{"formula": "monoclinic GaAl2BN4", "sg": "Pm", "xc": "SevenNet-0 (machine-learned potential)", "volume [Å3/atom]": 9.6}
{"formula": "tetragonal Sr2Cu3O4I2", "sg": "I4/mmm", "xc": "MACE-MPA-0 (machine-learned potential)", "volume [Å3/atom]": 20.3}
{"formula": "NaLiBa2Pd2H6", "sg": "P-3m1", "xc": "PBE+SOC", "volume [Å3/atom]": 15.6}
{"formula": "monoclinic zirconium tin oxide ZrSn3O8", "sg": "P2", "xc": "PBE", "volume [Å3/atom]": 12.7}
{"formula": "tetragonal WSiGe2", "sg": "P-4m2", "xc": "LDA", "volume [Å3/atom]": 21.5}
{"formula": "hexagonal GaN (gallium mononitride)", "sg": "P6_3/mmc", "xc": "LDA", "volume [Å3/atom]": 9.4, "lab value": "GaN (P63mc): volume 11.52 Å³/atom (diffraction)"}
{"formula": "MgZr2O5", "sg": "Cmcm", "xc": "SevenNet-0 (machine-learned potential)", "volume [Å3/atom]": 13.9}
{"formula": "Cd3SSe2", "sg": "Cm", "xc": "SevenNet-0 (machine-learned potential)", "volume [Å3/atom]": 28.7}
{"formula": "monoclinic hafnium tungsten titanium silicide HfWTi2Si4", "sg": "Pm", "xc": "LDA", "volume [Å3/atom]": 14.6}
{"formula": "Pt2S3Se", "sg": "P3m1", "xc": "vdW-DF-C09", "volume [Å3/atom]": 19.2}
{"formula": "monoclinic ordered Ge0.125Si0.875", "sg": "Pm", "case": "+2.4% uniaxial strain along [001]", "xc": "GFN1-xTB (tight binding)", "volume [Å3/atom]": 22.6}
{"formula": "orthorhombic CSi3", "sg": "Imm2", "xc": "GFN1-xTB (tight binding)", "volume [Å3/atom]": 16.2}